With HSE06@PBE, we obtain for a freestanding sheet of monoclinic SnPtS4 in P2/m (1 layer) a calculated smallest direct gap of 2.596 eV. With DFT-r2SCAN, we obtain for the trigonal CaAlAs(11-20) surface in P3m1 (5.9 Å film) a calculated smallest direct gap of 0.395 eV. Calculations on a freestanding sheet of 24H-CdI2 (1 layer) with PBE0@PBE yield a calculated smallest direct gap of 4.341 eV. In experiments on CdI2 (P63mc), the smallest direct gap is 3.8 eV (at an unstated temperature, by optical reflectivity, on a single crystal). Calculations on the orthorhombic Ge2N2O(010) surface in Cmc21 (5.8 Å film) with WC yield a calculated smallest direct gap of 1.395 eV. Calculations on a sheet of I-Cu2WS4 in I-42m (3 layers) with DFT-HSE06 yield a calculated smallest direct gap of 2.789 eV. With DFT-HSE06, we obtain for the InN(10-10) surface (9.3 Å film) a calculated smallest direct gap of 0.968 eV. Experimentally, bulk InN (P63mc) has a band gap of 0.7 eV (approximate). With DFT-r2SCAN, we obtain for a freestanding sheet of rhombohedral ScSbSe2Te in R3m (1 layer) a calculated smallest direct gap of 1.519 eV. With HSEsol, we obtain for a sheet of Pd2TeSe3 in P21 (1 layer) a calculated smallest direct gap of 2.181 eV. With HSE06@PBE, we obtain for the trigonal Pb2SnS2Se(11-20) surface in P3m1 (6.4 Å film) a calculated smallest direct gap of 1.090 eV. Calculations on monoclinic ordered InP0.4As0.2Sb0.4 in Cm with r2SCAN+D3(BJ)-ATM (remark: doubtful: the gap is so narrow that the bands may be crossed or inverted) yield a calculated smallest direct gap of 0.121 eV. With PBE0@PBE, we obtain for the (010) surface of GeSiO4 in Pc (5.1 Å film) a calculated smallest direct gap of 6.941 eV. With HSE06@PBE, we obtain for the orthorhombic Ta2O5(010) surface in Cmmm (13.0 Å film) a calculated smallest direct gap of 3.856 eV. Experimentally, bulk Ta2O5 (Amm2) has a band gap of 4.0 eV (powder, diffuse reflectance).